First-principles data

A S substitutional on Se (site 1 of 2) in a sheet of Sb2Se3 (1 in 18) was studied in DFT (PBEsol), where its lattice constant a equals 4.125 Å, its b-axis lattice constant equals 12.87 Å, its thickness between the outermost atoms equals 3.132 Å, its average distance from the dopant site to its 2 nearest neighbors equals 2.488 Å and its per-atom area change ΔA/A_0 equals -0.295 %.

Within DFT (PBEsol), Fe5CoPt2 (No. 139) is found to have a lattice constant a of 5.203 Å and a lattice parameter c of 7.261 Å.

YPtCuGa2 (No. 129) was studied in r2SCAN meta-GGA, where its lattice constant a equals 4.136 Å and its lattice parameter c equals 10.38 Å.

Within r2SCAN meta-GGA, a Mn substitutional on Si in β-MoSi2 (No. 180) (1 in 18) is found to have a lattice constant a of 4.618 Å, a lattice parameter c of 6.540 Å, an average distance from the dopant site to its 10 nearest neighbors of 2.630 Å and a change in average atomic volume of 0.908 %.

A La substitutional on Ba in Ba2Pd3Ga4Sn (No. 21) (1 in 6) was studied in DFT (PBEsol), where its lattice constant a equals 6.227 Å, its b-axis lattice constant equals 6.309 Å, its lattice parameter c equals 10.82 Å, its average distance from the dopant site to its 17 nearest neighbors equals 3.421 Å and its change in average atomic volume equals -1.342 %.

Within r2SCAN meta-GGA, Ta2W2MoRu5 (No. 10) is found to have a lattice constant a of 6.914 Å, a b-axis lattice constant of 2.969 Å and a lattice parameter c of 7.462 Å.

Within r2SCAN meta-GGA, Ti6CoSe2 (P31m) is found to have a lattice constant a of 6.914 Å and a lattice parameter c of 3.351 Å.

ZnC (No. 194) was studied in r2SCAN+D3(BJ), where its lattice constant a equals 2.476 Å and its lattice parameter c equals 19.56 Å.

Sr2Au3Zn4Al (No. 21) was studied in r2SCAN meta-GGA (remark: doubtful: the k-mesh, or the interpolation on it, may be too coarse), where its lattice constant a equals 6.055 Å and its b-axis lattice constant equals 6.120 Å.

Within DFT (PBEsol), GdScSi (I4/mmm) is found to have a lattice constant a of 4.166 Å, a lattice parameter c of 15.45 Å, a volumetric mass density of 5.704 g/cm³, a mean NN distance of 2.909 Å and a minimum distance between any two atoms of 2.845 Å. In experiments on it, a = 4.234, c = 15.443 Å (powder X-ray diffraction).

Within DFT (PBEsol), Fe2Co3 (No. 166) (remark: not the ground state) is found to have a lattice constant a of 2.453 Å, a lattice parameter c of 30.32 Å, a volumetric mass density of 9.095 g/cm³, a mean NN distance of 2.451 Å and a minimum distance between any two atoms of 2.450 Å.

A N substitutional on C in Ta4GaAlC2 (No. 187) (1 in 8) was studied in r2SCAN meta-GGA, where its lattice constant a equals 3.086 Å, its lattice parameter c equals 13.76 Å, its average distance from the dopant site to its 6 nearest neighbors equals 2.175 Å and its change in average atomic volume equals -0.308 %.